DFT results

Calculations on TaWMo2 (P2/m, monoclinic) with r2SCAN yield an a-axis lattice constant of 2.774 Å, a length of lattice vector b of 4.490 Å, a c-axis length of 5.298 Å, a mass per unit volume of 14.22 g cm⁻³, a mean nearest-neighbor separation of 2.751 Å and a conventional-cell β of 99.91 °.

Calculations on Si2N2O (Cmc21, orthorhombic) (biaxially strained by +2% in the (100) plane) with PBE+D3 yield a direction-averaged hole mass m_h (harmonic mean) of 2.272 mₑ.

Calculations on HfZrSi2O8 (I-4m2, tetragonal) (ε = +2.4% along [100], all other strain components zero) with PBE yield a minimum optical phonon frequency ω_min at the Γ point (imaginary modes negative) of 155.4 cm⁻¹, a one-third of the trace of the high-frequency dielectric tensor of 4.049 and a mean long-wavelength refractive index of 2.012.

With PET-OMat-S (machine-learned potential), we obtain for a 2D form of HfS2 a mean in-plane stiffness (2D Young's modulus) of 72.37 N/m.

Calculations on Hf2Rh (I4/mcm, tetragonal) with r2SCAN yield a V/N of 19 Å^3/atom.

Calculations on alpha-Al2O3 (R-3c) with LDA yield a V/N of 8 Å^3/atom. When Al2O3 (R-3c) is measured, the volume is 8.50 Å³/atom (diffraction).

With PBEsol, we obtain for ordered TaAs0.5P0.5 (Imm2, orthorhombic) (biaxially strained by -1% in the (001) plane) a V/N of 16 Å^3/atom.

Calculations on corundum-type Ga2O3 with HSE06@PBE yield a calculated direct band gap of 4.602 eV. In experiments on it, the smallest direct gap is 5.3 eV (α (corundum)).